Simulation summary

Task: estimate the HSE06+D3(BJ) result for neutral Zr$_{\mathrm{Hf}}$ (site 1 of 3) in Hf$_{3}$Zr$_{2}$SSe$_{9}$ [P3m1, trigonal] (periodic cell with 45 atoms).
Answer: theoretical largest E$_{g}$ near the Fermi energy 1.026 eV and theoretical energy gap between occupied and unoccupied states 1.026 eV

As measured, Bi1.5In0.5Se3 (alloy, R-3m) has a band gap of 0.6 eV (film, optical).
Task: estimate the BEEF-vdW result for Cd$_{\mathrm{In}}$ in Bi$_{3}$InSe$_{6}$ [Cmc2$_{1}$, orthorhombic] (1 in every 4 substituted).
Answer: theoretical largest E$_{g}$ near the Fermi energy 0.871 eV and theoretical energy gap between occupied and unoccupied states 0.000 eV